DFT results

At the r²SCAN-L level, SnCoAg₂S₄ [I4̄2m, No. 121] shows a magnetic moment of 0.0 μ_B/atom.
At the HSE06 level, Fe₃W [Pm3̄m, No. 221] (remark: doubtful: the cell isn't fully relaxed) shows a magnetic moment of 2.2 μ_B/atom.
At the optB86b-vdW+SOC level, AgMnO2 [C2/m] (remark: not the ground state) shows a magnetic moment of 1.0 μ_B/atom.
According to r2SCAN, antiperovskite Mn3SnN [Pm-3m] has a magnetic moment of 2.1 μ_B/atom. Experimentally, it has a saturation moment per atom of 0.396 μB (perovskite, ferromagnetic, per Mn atom).
According to r2SCAN, AlNi₂Fe₂ [R3̄m, No. 166] has a magnetic moment of 1.3 μ_B/atom.
At the r²SCAN+rVV10 level, CoIrNi2Cu8 [I4/mmm] shows a magnetic moment of 0.2 μ_B/atom.
According to r2SCAN, InZn₃LaEu [P3m1, No. 156] has a magnetic moment of 1.2 μ_B/atom.
According to PBEsol+SOC, Co2CuAl [I4/mmm] has a magnetic moment of 0.5 μ_B/atom.
According to SOGGA11, Co₅Ti [Cmmm, No. 65] has a magnetic moment of 0.9 μ_B/atom.
According to PBEsol, NiPt₂Mg [C2/m, No. 12] has a magnetic moment of 0.2 μ_B/atom.
At the HSE06 level, Sn₃Mn₄Ca₄Ge [I4mm, No. 107] (remark: not the ground state) shows a magnetic moment of 1.6 μ_B/atom.
According to HSE06, ZnMnSr₂O₂Se₂ [Cm, No. 8] (fixed Sr₂MnZnO₂S₂ cell) has a magnetic moment of 0.0 μ_B/atom.
According to HSE06, Fe₄Ca₂B₄ON [Cmmm, No. 65] has a magnetic moment of 0.7 μ_B/atom.
According to HISS, V₂HfS₂Se₃Te [Cm, No. 8] has a magnetic moment of 0.3 μ_B/atom.
At the LAK level, AlTiC₂ [P3m1, No. 156] (fixed WAlC₂ cell) shows a magnetic moment of 0.2 μ_B/atom.
According to AM05+U, HgZnCuBO₄ [I4̄, No. 82] has a magnetic moment of 0.0 μ_B/atom.
According to HSE06, Fe₂MnSi [Fm3̄m, No. 225] ([110]–[001] shear strain: +3.6%) (remark: doubtful: the cells may be in different spin or electronic states, so their differences needn't come from the stated change) has a magnetic moment of 2.2 μ_B/atom. In the lab, unstrained Fe2MnSi (Fm-3m) shows a saturation moment per atom of 0.65 μB (magnetization).
According to r²SCAN+D3(BJ), RhLi₃O₄ [Cmmm, No. 65] has a magnetic moment of 0.0 μ_B/atom.
According to PBEsol, DyRh2PtB [P4/mmm] has a magnetic moment of 1.0 μ_B/atom.
According to r²SCAN-L, PtCu₂Ni [P4/mmm, No. 123] (fixed NiCu₂In cell) has a magnetic moment of 0.0 μ_B/atom.
According to PBEsol, Co₂Yb [I4₁/amd, No. 141] (remark: doubtful) has a magnetic moment of 0.9 μ_B/atom.
According to r2SCAN, BaLaCoO4 [I4mm] has a magnetic moment of 0.4 μ_B/atom.
According to N12, NiCoIr₂ [C2/m, No. 12] has a magnetic moment of 0.5 μ_B/atom.
According to LDA, Ni₂Co₃Fe [P2/m, No. 10] has a magnetic moment of 1.4 μ_B/atom.
According to SCAN, MnVRb₂F₆ [Fm3̄m, No. 225] has a magnetic moment of 0.2 μ_B/atom.
At the r2SCAN level, Fe₂SrBaO₆ [Fm3̄m, No. 225] shows a magnetic moment of 0.8 μ_B/atom.
At the r2SCAN level, TiVNi2Si4 [P4/mmm] shows a magnetic moment of 0.1 μ_B/atom.
At the WC level, InAgPdCo [Pmmm, No. 47] shows a magnetic moment of 0.3 μ_B/atom.
According to HSE06, CoSrF₆ [R3̄m, No. 166] (remark: doubtful: a missing or small moment may come from starting with too little spin, or none) has a magnetic moment of 0.1 μ_B/atom.
According to PBEsol, Mn₂La₂O₃Te₂ [I4/mmm, No. 139] (biaxially strained by -1.6% in the (100) plane) has a magnetic moment of 0.0 μ_B/atom.
According to PBEsol+SOC, Co₅AlTa₂ [C222, No. 21] has a magnetic moment of 0.2 μ_B/atom.
According to r2SCAN, InVPF₆ [P3, No. 143] has a magnetic moment of 0.3 μ_B/atom.